DFT results

r2SCAN+U+rVV10 run on monoclinic rubidium silver molybdenum bromide (RbAgMoBr6) [C2/c, No. 15] finished: mean atomic volume = 34.4 Å³ per atom
r2SCAN+rVV10 run on monoclinic LiPaAt6 [C2, No. 5] finished: mean atomic volume = 43.2 Å³ per atom
r2SCAN+rVV10 run on Rb8Bi2Se [Immm] finished: mean atomic volume = 44.4 Å³ per atom
r2SCAN run on tetragonal intermetallic Sc4PdIn3 [P4/mmm, No. 123] finished: mean atomic volume = 21.3 Å³ per atom
r2SCAN run on tetragonal intermetallic Ca2AuGa7 [P-4m2, No. 115] finished: mean atomic volume = 19.7 Å³ per atom
r2SCAN run on orthorhombic barium gallium nitride (BaGaN) [Cmcm, No. 63] finished: mean atomic volume = 22.7 Å³ per atom
r2SCAN run on tetragonal intermetallic VCrFe [P4/nmm, No. 129] finished: mean atomic volume = 12.6 Å³ per atom
r2SCAN run on layered perovskite RbLaNb2O7 [Imma, No. 74] finished: mean atomic volume = 15.3 Å³ per atom
r2SCAN run on tetragonal radium magnesium ruthenium hydride (RaMg2RuH8) [P4_2/mmc, No. 131] finished: mean atomic volume = 11.4 Å³ per atom
r2SCAN+rVV10 run on Rb5OIBr2 [Immm] finished: mean atomic volume = 37.9 Å³ per atom
r2SCAN+rVV10 run on monoclinic C2H3KS3 [P2_1/c, No. 14] finished: mean atomic volume = 17.4 Å³ per atom; vs expt.: volume = 17.98 Å³/atom (200 K, diffraction)
r2SCAN+rVV10 run on C8H5CrNO3 [P21/c] finished: mean atomic volume = 10.8 Å³ per atom
r2SCAN run on monoclinic potassium lithium copper telluride (KLiCu2Te2) [C2/m, No. 12] finished: mean atomic volume = 24.4 Å³ per atom
r2SCAN run on cubic intermetallic TiNiPtAl [F-43m, No. 216] finished: mean atomic volume = 13.9 Å³ per atom
r2SCAN run on rhombohedral BiMg2SbO6 [R3, No. 146] finished: mean atomic volume = 12.1 Å³ per atom
r2SCAN run on tetragonal intermetallic Zr4TcZn3 [P4/mmm, No. 123] finished: mean atomic volume = 18.3 Å³ per atom
r2SCAN run on tetragonal ordered Ba0.75Sr0.25Zn [P4/mmm, No. 123] finished: mean atomic volume = 32.6 Å³ per atom
r2SCAN+rVV10 run on orthorhombic lithium calcium bromide (LiCa2Br5) [Cmcm, No. 63] finished: mean atomic volume = 32.7 Å³ per atom
r2SCAN run on monoclinic intermetallic Ca8Pt2Cu [Cm, No. 8] finished: mean atomic volume = 30.5 Å³ per atom
r2SCAN run on monoclinic lithium plutonium niobium nitride (LiPuNb2N4) [P2/m, No. 10] finished: mean atomic volume = 11.5 Å³ per atom
r2SCAN run on tetragonal V2MnIr2CuGa2 [P-4m2, No. 115] finished: mean atomic volume = 13.5 Å³ per atom
r2SCAN run on WCo3 [Pmmn] finished: mean atomic volume = 11.6 Å³ per atom; vs expt.: WCo3 (P63/mmc): volume = 11.69 Å³/atom (diffraction)
r2SCAN run on monoclinic erbium cobalt silicide (Er5Co4Si14) [P2_1/c, No. 14] finished: mean atomic volume = 15.8 Å³ per atom; vs expt.: volume = 15.94 Å³/atom (diffraction)
r2SCAN run on orthorhombic strontium aluminum titanium sulfide (Sr2AlTiS5) [Cmc2_1, No. 36] finished: mean atomic volume = 22.3 Å³ per atom